DFT results

- FeCo3 in P4/mmm: DFT (LDA) electronic density of states near the Fermi level (within about 0.2 eV) 1.225 states/eV per atom, spin polarisation near the Fermi level -74.85 %, largest atomic spin magnetic moment 2.561 Bohr magnetons
- La4NiO8 in Cmmm, applied [010]–[001] shear of +4.5%: hybrid DFT (HSE06) (remark: doubtful: the cells may differ in a second way, such as a distortion that only some of them made, so their differences needn't come from the stated change) calculated band gap Eg 2.27 eV
- Sc2PbZrO6 in R3: mTASK 50th-percentile optical transition energy 8.649 eV
- C10H16N4O4 in P21/c, external pressure of 1 GPa: rev-vdW-DF2 volume per atom 8.9 Å³/atom [experimental value: C10H16N4O4 (P21/c) at ambient pressure: volume 9.21 Å³/atom (150 K, diffraction)]
- RhNi3Al4 in P4/mmm: DFT (r2SCAN) volume per atom 12.2 Å³/atom
- FeNi6Zn in P4/mmm: MS-PBEl net magnetization 0.79 Bohr magnetons per atom
- HfN (hafnium mononitride) in P63/mmc, [0001] axis strained uniaxially by -2.25%: hybrid DFT (HSE06) (remark: doubtful) mean carrier speed at the Fermi energy 8.405 10⁵ m/s
- Ca2MnS3 in P-3m1: DFT (PBEsol) (remark: not the ground state) formation energy from the elements -1.61 eV per atom
- Pt5PdZn4 in P4/mmm: MACE-MPA-0 (machine-learned potential) formation energy from the elements -0.47 eV per atom
- PbGe4S2Te3 in Cm: DFT (PBEsol) average distance from the Pb site to its 6 nearest neighbors 3.064 Å
- HgSnAs2 in Cm: DFT (PBEsol) (remark: doubtful: it relaxed to a cell whose proportions differ from the given one's by over 8%) electronic density of states near the Fermi level (within about 0.2 eV) 0.224 states/eV per atom, mean carrier speed at the Fermi energy 4.495 10⁵ m/s
- YSc2GaN4 in P1, Cm atomic arrangement with 46% mixed pairs: hybrid DFT (HSE06) calculated band gap Eg 1.73 eV
- InAl5B2N8 in P3m1: hybrid DFT (HSE06) formation energy from the elements -0.95 eV per atom
- L10 NiFe in P4/mmm, [110] axis strained uniaxially by +2.25%: DFT (PBEsol) average transverse strain -0.799 %
- Ag3Cu2NiSn2 in R3m: DFT (LDA) volume per atom 15.5 Å³/atom
- Sn4S4SeTe3 in P3m1, +1% biaxial strain in the (0001) plane: r2SCAN-L calculated band gap Eg 0.00 eV
- TaW3S5Te3 in P3m1, (0001) biaxial strain, ε = -2.25%: r2SCAN+D3(BJ) calculated band gap Eg 0.00 eV
- MgZnSSe in P63mc: DFT (PBEsol) 50th-percentile optical transition energy 5.939 eV
- Mg10SeSTe8 in C222: DFT (PBEsol) volume per atom 31.3 Å³/atom
- MnSe (manganese(II) selenide) in P63/mmc, FM configuration: hybrid DFT (HSE06) electronic density of states near the Fermi level (within about 0.4 eV) 0.169 states/eV per atom, spin polarisation near the Fermi level 40.38 %, largest atomic spin magnetic moment 4.398 Bohr magnetons
- C12H12S4 in C2/m, external pressure of 4.5 GPa: HSE06+BSE lowest direct exciton binding energy 1.558 eV
- Bi3Sb2Se in Immm: optB88-vdW bulk modulus B 49 GPa
- Sc4Se3Te3 in R-3m, (0001) biaxial strain, ε = -0.75%: r2SCAN+D3(BJ) mh* (harmonic average over directions) 0.324 m_0, strain energy Es 1.124 meV atom⁻¹, average in-plane normal stress (+ tensile, − compressive) -0.830 GPa
- ScGa3C3 in P63/mmc: HSE12s calculated minimum direct band gap 2.590 eV, mh* (harmonic average over directions) 0.368 m_0
- Sn3Si3N8 in C2, ε = +1.5% along [001], all other strain components zero: DFT (PBEsol) electron effective mass m* 0.24 m_0
- Zr3Ga2 in P4/mbm: DFT (PBEsol) electronic density of states near the Fermi level (within about 0.2 eV) 1.080 states/eV per atom
- Mg3ZnV2O8 in R-3m: DFT (r2SCAN) largest atomic spin magnetic moment 1.035 Bohr magnetons
- K4CdAsP in R3m: HSE06@PBE calculated minimum direct band gap 1.402 eV
- SrZnO2 (strontium zinc oxide) in R-3m, (10-10) biaxial strain, ε = +1%: TASK calculated minimum direct band gap 4.351 eV [experimental value: SrZnO2 (Pnma): band gap 3.95 eV (nanostructure, optical absorption edge)]
- ZrSnPtS6 in P3m1, (0001) biaxial strain, ε = +0.5%: ωB97X calculated minimum direct band gap 6.503 eV
- Hf6Sn2As in P-62m: HISS+SOC electronic density of states near the Fermi level (within about 0.2 eV) 0.264 states/eV per atom
- La3Ag2NiSn3 in P-62m: DFT (r2SCAN) elastic stiffness constant C33 102.8 GPa, elastic stiffness constant C44 39.17 GPa, Poisson's ratio νH in the Hill approximation 0.304, aggregate compressional wave velocity VP 3.805 km s⁻¹, transverse sound velocity vt of the polycrystalline aggregate 2.019 km s⁻¹, Debye temperature derived from elastic moduli 230.2 K